Calculated properties

Sc2Al3InN6 (space group P1)
functional: PBE
theoretical density: 4.041 g/cm^3
mean nearest-neighbour distance: 1.954 Å
lattice parameter along the a axis: 5.788 Å
lattice constant b: 5.805 Å
c lattice constant: 6.157 Å
In–neighbour distance averaged over the 4 closest atoms: 2.160 Å

AgCu7O4 (space group P2/m), O-site P (4-fold site), site fraction 1/8
functional: MACE-MPA-0 (machine-learned potential)
substitution energy E_sub: 1.96 eV

MnSiSb2 (space group P3m1)
functional: LDA
magnetic moment per atom: 0.79 μB/atom

Al5N2P2As(11-20) surface (space group R3m), 3.6 Å thick film
functional: PBEsol
calculated bandgap energy: 1.83 eV

VOTe(100) surface (space group Cmmm), 12.8 Å thick film
functional: PBE
WF: 4.97 eV

TiMoC(11-20) surface (space group P3m1), 4.5 Å thick film
functional: r²SCAN+rVV10
remark: doubtful: it includes the strain energy of another functional's geometry
surface energy per unit area: 3.44 J m-2

AlSe (space group C2/m)
functional: r²SCAN+D4
hole effective mass (harmonic mean over directions): 0.479 m0

VNiF(11-20) surface (space group R3m), 3.9 Å thick film
functional: PBE
surface energy per unit area: 1.27 J m-2

Zn2ScInAl2O8 (space group C2/m)
functional: r²SCAN
calculated bandgap energy: 3.38 eV

Cd3CoSe2S2 (space group Amm2)
functional: PBE
remark: doubtful: the gap is so narrow that the bands may be inverted
CBM effective mass: 2.19 m0

Sb2S3 (antimony trisulfide) (space group R-3m), two-dimensional crystal, 3L
functional: MACE-MPA-0+D3(BJ) (machine-learned potential)
cleaving energy: 0.32 J m-2

Ba (barium) (space group Fm-3m), (111) surface, 7.1 Å thick film
functional: PBEsol
WF: 2.42 eV
lab value: Ba (bcc, Im-3m): work function 2.5 eV (photoelectric)

AgInAsCl (space group I212121)
functional: PBEsol
lattice parameter along the a axis: 6.171 Å
lattice constant b: 6.563 Å
c lattice constant: 10.73 Å

simple cubic Ge (space group Pm-3m), (001) surface, 16.3 Å film
functional: LDA
WF: 4.43 eV
lab value: Ge (Fd-3m): work function 4.77 eV ((001) face)

L10 PtMn
functional: LDA
remark: not the ground state; doubtful: it includes the strain energy of another functional's geometry
E_f: 0.03 eV atom⁻¹

PtGa, (001) film, about 8 Å thick, with Co for the outermost Pt
functional: PBE
mean nearest-neighbour distance: 2.459 Å
thickness d from the bottommost to the topmost atom: 5.156 Å
substituent–host NN distance in the slab: 2.454 Å

delta-niobium nitride
functional: SevenNet-0 (machine-learned potential)
volume per atom: 11.0 A^3/atom
lab value: volume 10.52 Å³/atom (diffraction)

PbBi (space group P4/mmm), (110) surface, 7.5 Å film
functional: PBE
WF: 3.91 eV

Pb2SSe (space group P3m1), (11-20) surface, 5.0 Å film
functional: MACE-MPA-0 (machine-learned potential)
surface energy per unit area: 0.14 J m-2

Cu2ZnSnS2Se2 (space group Fmm2), neutral native S interstitial, 32-atom host supercell
functional: PBEsol
displacement d_max of the most displaced host atom: 1.104 Å

In3GaTe2Se2 (space group P3m1), neutral Ga vacancy, 32-atom cell, from the pure elements
functional: PBE+D3(BJ)
defect formation energy: 1.99 eV

VFeCoGe (space group F-43m)
functional: PBE
lattice parameter along the a axis: 5.745 Å

WMo (space group Cmme), neutral H interstitial, 36-atom host supercell
functional: PBEsol
D(E) averaged from about 0.4 eV below to about 0.4 eV above EF: 0.547 states/eV per atom

Cu2ReBr6 (space group R-3), sheet, 2 layers
functional: rev-vdW-DF2
ionization potential (IP): 5.73 eV

4H-silver(0001) surface, 16.3 Å thick film
functional: PBEsol
WF: 4.66 eV
lab value: Ag (Fm-3m): work function 4.26 eV (pure bulk)

WMoN2 (space group P3m1), B substituting for N (site 3 of 4), 25% B
functional: PBE
D(E) averaged from about 0.4 eV below to about 0.4 eV above EF: 0.336 states/eV per atom

TaV2N3 (space group P-6m2), N-site O (next to 6 V), 16.7% O doping
functional: LDA
D(E) averaged from about 0.4 eV below to about 0.4 eV above EF: 0.279 states/eV per atom

Sc3AlO6 (space group R3), neutral O vacancy (site 2 of 2), 40-atom cell, from the pure elements
functional: LDA
remark: doubtful: it includes the strain energy of another functional's geometry
defect formation energy: 7.21 eV

AuCuSn2(11-20) surface (space group P-3m1), 6.3 Å thick film
functional: PBEsol+D3
WF: 4.30 eV

CdCl2 (cadmium chloride) (space group P-3m1)
functional: SevenNet-0+D3(BJ) (machine-learned potential)
C44: 3.90 GPa
VRH Poisson's ratio: 0.297

Ta2WMo2(010) surface (space group Fmmm), 6.8 Å thick film
functional: r²SCAN
WF: 4.82 eV

niccolite (nickel arsenide), (10-10) surface, 15.6 Å thick film
functional: MACE-MPA-0 (machine-learned potential)
surface energy per unit area: 0.79 J m-2